Simulation summary

[DFT (LDA)] cubic Sr2CuWO6 (space group Fm-3m): near-Fermi-level density of states (DOS, window half-width ≈ 0.2 eV) = 0.223 states/eV per atom, spin polarisation of the electronic states near the Fermi level = -57.45 %, maximum local spin moment = 0.618 μB [experiment: Sr2CuWO6 (I4/m): ordered moment = 0.57 μB (for Cu, at 3 K, by neutron diffraction, on a powder)]
[DFT-PBE] monoclinic CaV2O6 (space group C2/m), pressure: 3 GPa: atomic volume = 13.4 Å^3/atom
[DFT-PBE] hexagonal WO3 (space group P6/mmm): computed direct band gap = 1.266 eV [experiment: WO3 (P21/c): smallest direct gap = 3.5 eV (direct optical gap, photoelectrochemical)]
[Tersoff (force field)] tetragonal ordered Ge0.75Si0.25 (space group P-4m2), biaxially strained by -3% in the (100) plane, cell otherwise fixed: lowest zone-centre optic mode frequency (negative when imaginary) = 166.3 1/cm
[DFT-PBE] thortveitite-type Mg2As2O7 (space group C2/m), (010) plane strained biaxially by +1.5%: elastic strain energy = 2.800 meV per atom, average in-plane stress (σ_xx + σ_yy)/2 (tensile > 0) = 2.438 GPa
[MACE-MPA-0 (machine-learned potential)] cubic Na3SbSe4 (space group I-43m), (001) plane strained biaxially by +2%: elastic strain energy = 2.456 meV per atom, average in-plane stress (σ_xx + σ_yy)/2 (tensile > 0) = 0.706 GPa
[rVV10] rhombohedral Ge2BiSbS5 (space group R3m): atomic volume = 24.6 Å^3/atom
[DFT (LDA)] tetragonal PbSiC2 (space group P-4m2) (remark: without LO-TO splitting): highest-frequency Γ mode without LO–TO splitting = 699 1/cm
[DFT-PBE] orthorhombic HfO2 (space group Pbcn), pressure: 6 GPa (remark: doubtful): hole conductivity effective mass (directional harmonic mean) = 2.947 m_0
[DFT (LDA)] orthorhombic LiBiZr2O6 (space group Pmm2): computed band gap = 2.32 eV
[DFT-PBE] TiMoN (space group I-4m2) (remark: doubtful: it includes the strain energy of another functional's geometry): E_f = -0.81 eV atom⁻¹
[revPBE] hexagonal diamond Si (space group P6_3/mmc), (0001) plane strained biaxially by -1.5%: atomic volume = 20.1 Å^3/atom [experiment: unstrained Si (Fd-3m): volume = 20.02 Å³/atom (300 K, diffraction)]
[rSCAN] cubic NbAg (space group Pm-3m): near-Fermi-level density of states (DOS, window half-width ≈ 0.2 eV) = 0.725 states/eV per atom, avg. Fermi velocity v_F = 3.574 10⁵ m/s
[r²SCAN+D3(BJ)] trigonal ordered Ga0.75Al0.25Te0.125Se0.875 (space group P3m1), pressure: 4 GPa: lattice parameter along the a axis = 3.715 Å, c-axis length = 30.77 Å, density ρ = 5.206 g cm⁻³, average nearest-neighbour interatomic distance = 2.426 Å, shortest Se nearest-neighbour distance = 2.415 Å, longest Se bond length in the first coordination shell = 2.441 Å
[DFT-PBE] rhombohedral Y2Sc3N5 (space group R-3m), (0001) plane strained biaxially by -4.5%: elastic strain energy = 72.92 meV per atom, average in-plane stress (σ_xx + σ_yy)/2 (tensile > 0) = -21.51 GPa
[DFT-PBEsol] TiPdSi2 (space group P21/m), +1.2% shear strain between [001] and [010]: near-Fermi-level density of states (DOS, window half-width ≈ 0.2 eV) = 0.333 states/eV per atom, elastic strain energy = 0.545 meV per atom, shear stress τ = 0.992 GPa
[DFT (LDA)] AsSbSeTe2 (space group R3m) (remark: without LO-TO splitting): highest-frequency Γ mode without LO–TO splitting = 202 1/cm
[PET-OMat-S (machine-learned potential)] monoclinic ordered PtGe0.25Si0.75 (space group Pm), ε = +2.4% along [100], all other strain components zero: elastic strain energy = 5.350 meV per atom, σ_uniaxial (tensile > 0) = 4.328 GPa
[RPBE] hexagonal ScTaSbP (space group P6_3mc): near-Fermi-level density of states (DOS, window half-width ≈ 0.4 eV) = 0.276 states/eV per atom
[SevenNet-0 (machine-learned potential)] monoclinic Fe4PtNi3 (space group C2/m) (remark: without LO-TO splitting): highest-frequency Γ mode without LO–TO splitting = 249 1/cm
[SCAN] orthorhombic ordered W0.5Mo0.5Ge0.75Si1.25 (space group Amm2): near-Fermi-level density of states (DOS, window half-width ≈ 0.4 eV) = 0.119 states/eV per atom
[PET-OMat-S (machine-learned potential)] tetragonal ordered GaP0.5As0.5 (space group P-4m2): E_f = -0.37 eV atom⁻¹
[PBE+D3(BJ)] beta-GaS, (0001) plane strained biaxially by -0.75%: lattice parameter along the a axis = 3.560 Å, c-axis length = 15.47 Å, density ρ = 3.983 g cm⁻³, average nearest-neighbour interatomic distance = 2.333 Å, shortest S nearest-neighbour distance = 2.333 Å, longest S bond length in the first coordination shell = 2.333 Å [experiment: unstrained GaS (hexagonal (lamellar), P63/mmc): density = 3.86 g/cm³; unstrained GaS (α, hexagonal, P63/mmc): a = 3.59, c = 15.44 Å]
[DFT-PBEsol] tetragonal CrNb2N3 (space group I4/mmm) (remark: not the ground state): near-Fermi-level density of states (DOS, window half-width ≈ 0.2 eV) = 0.492 states/eV per atom, spin polarisation of the electronic states near the Fermi level = 24.38 %, maximum local spin moment = 2.305 μB
[PW91] cubic Ir3MnN (space group Pm-3m), with the lattice vectors of Ir3CdN: computed band gap = 0.00 eV
[DFT (LDA)] cubic Cs2FeCdGe6N6 (space group Fm-3m): electron effective mass = 0.72 m_0
[DFT-PBEsol] hexagonal VTaC2 (space group P-6), pressure: 5 GPa: lattice parameter along the a axis = 4.947 Å, c-axis length = 5.815 Å, density ρ = 10.35 g cm⁻³, average nearest-neighbour interatomic distance = 2.047 Å, shortest V nearest-neighbour distance = 2.001 Å, longest V bond length in the first coordination shell = 2.077 Å
[DFT-PBEsol] tetragonal ordered Cd1.5Zn1.5P2 (space group P-42m) (remark: doubtful): near-Fermi-level density of states (DOS, window half-width ≈ 0.2 eV) = 0.126 states/eV per atom
[DFT-PBEsol] MgZnHf2O6 (space group R3): computed direct band gap = 4.544 eV
[DFT-PBEsol] monoclinic KCrAs2O7 (space group C2): electron effective mass = 0.71 m_0
[DFT-PBEsol] orthorhombic MnFeNiO4 (space group Imma), pressure: 5 GPa: atomic volume = 9.6 Å^3/atom
[DFT-PBEsol] monoclinic YSc2Al3N6 (space group C2/m), (001) plane strained biaxially by +1%: longest Y bond length in the first coordination shell = 2.302 Å, strain along the (001) plane normal = -0.416 %